According to PBEsol+DMFT, trigonal ZrTiSe₂Te₂ in No. 156 has a maximum PM-phase persistent d-shell moment of 0.105 Bohr magnetons, a maximum short-time (τ = 0) d-shell moment of 1.496 Bohr magnetons and a quasiparticle mass enhancement of 1.099.
At the DFT-PBEsol level, orthorhombic Ga₃PAs₂ in No. 44 shows a polycrystalline transverse sound velocity of 3.061 km/s and a Θ_D (elastic) of 361.9 K.
According to PET-OMAD-S (machine-learned potential), tetragonal Sc₂NiPtSb₂ in No. 115 has a polycrystalline transverse sound velocity of 2.683 km/s and a Θ_D (elastic) of 329.2 K.
According to GFN1-xTB (tight binding), β-Cu2HgI4 in I-42m (-1.5% uniaxial strain along [001]) has a strain energy of 0.489 meV atom⁻¹ and a stress along the uniaxial loading direction (positive for tension) of -0.314 GPa.
According to mBEEF, tetragonal Ba₄Se₃Te in No. 139 has a hole conductivity effective mass (directional harmonic mean) of 0.558 m₀.
At the DFT-PBEsol level, trigonal HgMg₂SSe₂ in No. 156 shows a bulk modulus B of 51 GPa.
At the DFT-r2SCAN level, orthorhombic GeSi₃O₈ in No. 47 shows a computed E_gap of 4.87 eV.
At the DFT-PBEsol level, zinc-blende BeS in No. 216 (+2% axial strain along [001] at fixed cross-section) shows a computed E_gap of 2.87 eV. Experiment gives unstrained BeS (F-43m) a band gap of 5.5 eV.
According to PET-OMat-S+D3(BJ) (machine-learned potential), Ba2AlNbO6 in Fm-3m (+2.4% uniaxial strain along [111]) has a strain energy of 6.632 meV atom⁻¹ and a stress along the uniaxial loading direction (positive for tension) of 6.808 GPa.
At the DFT-r2SCAN level, 4H-SiC in P63mc shows a computed E_gap of 2.61 eV. Experiment gives it a band gap of 3.2 eV (4H, 298 K).
At the OFR2 level, CaGa2P2O7 in R32 shows a formation energy per atom of -2.03 eV atom⁻¹.
According to DFT-r2SCAN, monoclinic BaSn₂S₃ in No. 15 has an average S-site bond length (2 nearest neighbors) of 2.574 Å.
At the GAM level, trigonal NiCuBi₂ in No. 164 shows a density of states within about 0.2 eV of the Fermi energy of 0.421 states/eV per atom and a mean Fermi speed of 6.726 10⁵ m/s.
At the DFT-HSE06 level, tetragonal CaIrGa₃ in No. 107 (remark: doubtful: it includes the strain energy of another functional's geometry) shows a formation energy per atom of -0.54 eV atom⁻¹.
According to PET-OMat-S (machine-learned potential), trigonal In₂NAs in No. 156 has an atomic volume of 22.3 A^3/atom.
At the SCAN+rVV10 level, orthorhombic CaRu₂GeP in No. 42 shows a density of states within about 0.4 eV of the Fermi energy of 0.418 states/eV per atom.
According to optB88-vdW, RbGeSbBr6 in P312 (remark: doubtful: it relaxed to a cell whose proportions differ from the given one's by over 8%; without LO-TO splitting) has a highest Γ-point phonon frequency of 180 cm-1.
According to r2SCAN+rVV10, rhombohedral Mg₂SeTe in No. 160 has a computed E_gap of 2.35 eV.
According to DFT-PBEsol, HfO2 in Pca21 has an atomic volume of 11.0 A^3/atom. In the lab, HfO2 (P21/c) shows a volume of 11.53 Å³/atom (diffraction).
According to DFT-r2SCAN, RbTlS in P3m1 has an a of 4.336 Å, a cell parameter along the c axis of 6.359 Å, a ρ of 5.162 g cm⁻³ and an average distance from each atom to its closest neighbor of 2.986 Å.
According to DFT-r2SCAN, trigonal ScGaAlN₃ in No. 156 (-0.75% equibiaxial strain in (0001)) has an atomic volume of 9.6 A^3/atom.
According to DFT-PBEsol, monoclinic CdZn₂SeTe₂ in No. 3 (uniaxially strained by +2.4% along [010]) has an atomic volume of 25.2 A^3/atom.
According to MS-PBEl, tetragonal IrCuPt₄ in No. 97 has an atomic volume of 14.9 A^3/atom.
According to DFT-PBEsol, tetragonal Sr₃CaBr₈ in No. 139 (uniaxially strained by +3% along [001]) (remark: without LO-TO splitting) has a highest Γ-point phonon frequency of 153 cm-1.